## AgGaS<sub>2</sub> [No. 156], ε_[11-20] = +3%, uniaxial
SCAN+rVV10 results
volume: 18.8 Å³/atom
expt.: unstrained AgGaS2 (I-42d): volume = 21.30 Å³/atom (diffraction)

## Mg<sub>2</sub>Al<sub>2</sub>FeS<sub>6</sub> [No. 12]
PET-OMat-S (machine-learned potential) results
bulk modulus: 76 GPa

## MnRuRhGe [No. 216], ε<sub>biax</sub> = -1% in the (001) plane
GGA-PBEsol results
density: 10.48 g/cm³
mean distance to the nearest neighbour: 2.575 Å
shortest distance from Ru to its first shell of neighbours: 2.575 Å
longest distance from Ru to its first shell of neighbours: 2.575 Å
strain normal to the (001) plane: 1.197 %

## Ta<sub>3</sub>Nb<sub>2</sub>Ni [No. 65]
GGA-PBEsol results
volume: 16.4 Å³/atom